Calculated properties

mBEEF gives minium (Pb3O4) a computed widest gap near the Fermi level of 1.382 eV and a computed gap between filled and empty levels of 1.382 eV. As measured, it has a band gap of 2.1 eV (powder, optical).